{"formula": "hexagonal WO3", "sg": "P6/mmm", "case": "at 3 GPa", "experiment": "WO3 (P21/c) at ambient pressure: electron mass = 0.9 m_e (298 K, approximate value)", "xc": "LDA", "effective mass of electrons [m_0]": 0.24}
{"formula": "HfBa2O4", "sg": "I4/mmm", "xc": "CHGNet 0.3.0 (machine-learned potential)", "B0 [GPa]": 103}
{"formula": "ordered In0.5Ga0.5N", "sg": "P3m1", "case": "+1% uniaxial strain along [0001]", "experiment": "In0.5Ga0.5N (alloy, wurtzite, P63mc): band gap = 1.75 eV (film, 295 K, optical absorption)", "xc": "revPBE", "calculated smallest direct gap [eV]": 0.263}
{"formula": "Pt4SSeTe6", "sg": "P3m1", "xc": "r2SCAN+rVV10", "remark": "doubtful", "density of states within about 0.4 eV of the Fermi energy [states/eV per atom]": 0.458}
{"formula": "ordered Ga0.5Al0.5N", "sg": "R3m", "case": "+3% biaxial strain in the (11-20) plane", "xc": "PBEsol", "lowest optical phonon frequency at Γ (imaginary shown as negative) [cm^-1]": 175.3}
{"formula": "SnZrCa2O6", "sg": "P4/mmm", "xc": "PBE", "lowest optical phonon frequency at Γ (imaginary shown as negative) [cm^-1]": -149.8, "⟨ε∞⟩": 4.395, "long-wavelength index of refraction (isotropic average)": 2.096, "refractive index difference ne − no": 0.002}
{"formula": "TlAlNP", "sg": "R3m", "xc": "PBE", "density of states within about 0.2 eV of the Fermi energy [states/eV per atom]": 0.372, "average Fermi velocity [10⁵ m/s]": 5.712}
{"formula": "InTe", "sg": "Fm-3m", "case": "-3.6% biaxial strain in the (001) plane", "xc": "PBEsol", "density of states within about 0.2 eV of the Fermi energy [states/eV per atom]": 0.348, "strain energy per atom [meV atom⁻¹]": 26.34, "mean in-plane normal stress in the tension-positive convention [GPa]": -4.332}
{"formula": "Ni4Co3Ge4", "sg": "P3m1", "xc": "LDA", "remark": "doubtful: it includes the strain energy of another functional's geometry", "heat of formation [eV atom⁻¹]": -0.19}
{"formula": "ordered Al0.5In0.5", "sg": "P4/mmm", "xc": "r²SCAN", "lowest optical phonon frequency at Γ (imaginary shown as negative) [cm^-1]": 97.34}
{"formula": "TiZrSn2O6", "sg": "P4mm", "xc": "SCAN", "directionally averaged hole effective mass (harmonic mean) [m_0]": 0.545}
{"formula": "AlTaN2", "sg": "P-6", "case": "on the lattice of TaVN2", "xc": "PBE", "remark": "doubtful", "density of states within about 0.4 eV of the Fermi energy [states/eV per atom]": 0.274}